DFT results

* ordered W0.75Mo0.25 (P2/m), +0.75% [100] uniaxial strain: PBEsol density of states N(E) averaged over approximately E_F ± 0.2 eV 0.492 states/eV per atom, uniaxial stress σ (positive in tension) 2.731 GPa
* In2AlP2As (P3m1): PBE volume 25 Å3/atom
* Cd2ZnSe3 (P3m1): PET-OMAD-S (machine-learned potential) stiffness matrix element C44 15.92 GPa, ν_H 0.348, polycrystalline longitudinal sound velocity 3.740 km/s, polycrystalline transverse sound velocity 1.806 km/s, elastic Debye temperature θ_D 203.5 K
* CSi3 (P-4m2): GFN1-xTB (tight binding) N(E_F) 0.095 states/eV per atom
* Na2PbClF6 (Fm-3m): r2SCAN volume 21 Å3/atom
* WMo2S6, two-dimensional (2D) nanosheet, in-plane ε_xx = ε_yy = +1.6%: rev-vdW-DF2 ionization energy 5.8 eV
* Ni2CuSn (Amm2), at 4.5 GPa: PBE volume 13 Å3/atom; vs lab value: Ni2CuSn (Fm-3m) at ambient pressure: volume 13.05 Å³/atom (diffraction)
* ReMoO6 (P4/mmm), +2% [100] uniaxial strain: r2SCAN volume 14 Å3/atom
* CoPt2Si6 (Immm): PBEsol density ρ 7.784 g cm⁻³, nearest-neighbor distance averaged over all atoms 2.345 Å, unit-cell parameter a 3.916 Å, unit cell dimension b 5.691 Å, cell length c 11.82 Å, average distance from the Pt site to its 8 nearest neighbors 2.482 Å
* Zn6GaAl3O12 (Cm), +2% [001] uniaxial strain: PBE electron effective mass m* 0.24 m0
* tin(IV) sulfide (SnS2) (Fd-3m): SevenNet-0 (machine-learned potential) formation enthalpy -0.4 eV/atom; vs lab value: SnS2 (P-3m1): formation enthalpy -167 kJ/mol (298 K)
* ordered Ge1.5Si1.5N4 (Pm), -1.5% [100] uniaxial strain: PBEsol hole effective mass (harmonic mean over directions) 1.273 m0, ΔE vs. the undeformed cell 2.019 meV/atom, uniaxial stress σ (positive in tension) -3.632 GPa
* Fe2CoNiB4 (Pm): MACE-MPA-0 (machine-learned potential) wavenumber of the lowest-lying optical phonon at the Brillouin zone centre (negative if imaginary) 124.0 cm⁻¹
* CuPt-ordered In0.5Ga0.5Sb, -1% (0001) biaxial strain: PET-OMat-S (machine-learned potential) (remark: without LO-TO splitting) ω_max(Γ) 195 cm⁻¹
* rock-salt strontium sulphide: r2SCAN calculated E_g^dir 3.385 eV; vs lab value: smallest direct gap 4.83 eV (NaCl structure, 2 K, at X)
* Mg3PAs (Pmm2): PBE+D3 (remark: doubtful) hole effective mass (harmonic mean over directions) 0.575 m0
* cubic BZO, +1.6% [111] uniaxial strain: rigid-ion Morse (force field) volume 15 Å3/atom; vs lab value: unstrained BaZrO3 (Pm-3m): volume 14.73 Å³/atom (diffraction)
* GeTi3O8 (C2): PW91 (remark: doubtful) hole effective mass (harmonic mean over directions) 1.500 m0
* InScMn2O6 (P-3m1), -1.2% (0001) biaxial strain: PET-OMat-S (machine-learned potential) ΔE vs. the undeformed cell 2.922 meV/atom, average in-plane stress (tensile positive) -3.347 GPa
* SiO2 (P6222), -1% biaxial strain in the (11-20) plane: r2SCAN electron effective mass m* 0.53 m0; vs lab value: SiO2 (amorphous): electron mass 0.5 m_e (film, tunnelling effective mass, thermally grown thin oxide, Fowler-Nordheim tunnelling)
* TaSiC2 (P3m1): PBEsol formation enthalpy 0.0 eV/atom
* 1T-tantalum(IV) selenide, -4.5% (0001) biaxial strain: PBE+D3(BJ) (remark: without LO-TO splitting) ω_max(Γ) 283 cm⁻¹
* Pb2ZrTiO6 (Pmm2): LDA (remark: doubtful) electron effective mass m* 0.86 m0
* cobalt monoaluminide (CoAl) (P-3m1): PW91 magnetization M 0.0 Bohr magnetons per atom